Calculations on ZrSiO₄ in I4₁/amd, tetragonal (+0.75% equibiaxial strain in (001)) with DFT-PBEsol yield a lattice constant a of 6.668 Å, a lattice constant c of 5.958 Å, a density of 4.596 g/cm³, a mean distance to the nearest neighbour of 1.721 Å, a shortest distance from O to its first shell of neighbours of 1.635 Å and a longest distance from O to its first shell of neighbours of 1.635 Å. As measured, unstrained ZrSiO4 (tetragonal, I41/amd) has a density of 4.56 g/cm³ (293 K). As measured, unstrained ZrSiO4 (zircon, I41/amd) has a = 6.604, c = 6.006 Å (natural, annealed 1 h at 1100 C in borate flux, X-ray powder diffraction). Calculations on orthorhombic LaScO3 in Pnma (+1.2% biaxial strain in the (001) plane) with DFT-PBE yield a lattice constant a of 5.908 Å, a lattice constant b of 8.243 Å, a lattice constant c of 5.645 Å, a density of 5.602 g/cm³, a mean distance to the nearest neighbour of 2.176 Å and a shortest distance from La to its first shell of neighbours of 2.389 Å. In the lab, LaScO3 (Pnma) shows a = 5.791, b = 8.095, c = 5.68 Å (diffraction, on the paper's own axes). In the lab, unstrained LaScO3 (perovskite, Pnma) shows a density of 5.786 g/cm³ (from unit-cell volume). With DFT (LDA), we obtain for Ta3AlC2 in P63/mmc (+1.5% uniaxial strain along [0001]) a lattice constant a of 3.054 Å, a lattice constant c of 19.30 Å, a density of 12.65 g/cm³, a mean distance to the nearest neighbour of 2.288 Å, a shortest distance from Ta to its first shell of neighbours of 2.168 Å and a longest distance from Ta to its first shell of neighbours of 2.200 Å. When unstrained Ta3AlC2 (MAX phase, P63/mmc) is measured, a = 3.09, c = 19.15 Å. When unstrained Ta3AlC2 (P63/mmc) is measured, the density is 12.2 g/cm³ (theoretical density from lattice parameters). With DFT-PBE, we obtain for CaMn₂PAs in P3m1, trigonal (external pressure of 8 GPa) a lattice constant a of 3.918 Å, a lattice constant c of 6.599 Å, a density of 4.841 g/cm³, a mean distance to the nearest neighbour of 2.417 Å, a longest distance from P to its first shell of neighbours of 2.371 Å and a change in volume of -11.31 %.